Formula, Space group, System, experimental value, Functional, Remark, Result
D022 TaNi3, I4/mmm, -, -, revTPSS, doubtful: it includes the strain energy of another functional's geometry, formation energy per atom -0.35 eV atom⁻¹
ReSSe, P6_3mc, -, -, PBE+D3(BJ), -, calculated density 9.262 g/cc; average nearest-neighbour interatomic distance 2.436 Å; unit-cell edge length a 3.126 Å; unit-cell edge length c 12.60 Å; average Re-site bond length (6 nearest neighbors) 2.471 Å
2H delafossite silver aluminate, -, +1% equibiaxial strain in (0001), -, DFT-r2SCAN, doubtful, harmonic mean of the directional hole effective masses 2.224 m_0
molybdenum disulfide, -, "freestanding sheet, ε_biax = +2.4% in plane", -, HSE06@PBE, -, conduction band minimum below the vacuum level 4.14 eV
ordered GaAs0.5Sb0.5, Pmc2_1, under uniaxial strain of -1% in the [100] direction, -, DFT-PBE, -, atomic volume 26.6 A^3/atom
tetragonal barium titanate, -, 7.5 GPa, -, DFT-PBE, -, relative volume change -6.175 %
ordered Cd0.5Zn0.5Te, R3m, -, -, bond-order (force field), without LO-TO splitting, highest Γ-point phonon frequency 226 1/cm
ordered W0.5Mo0.5Se2, P-6m2, -1.2% equibiaxial strain in (0001), "unstrained W0.5Mo0.5Se2 (alloy, P63/mmc): smallest direct gap 1.6 eV (80 K, reflectance)", GFN1-xTB (tight binding), -, calculated lowest direct bandgap 1.408 eV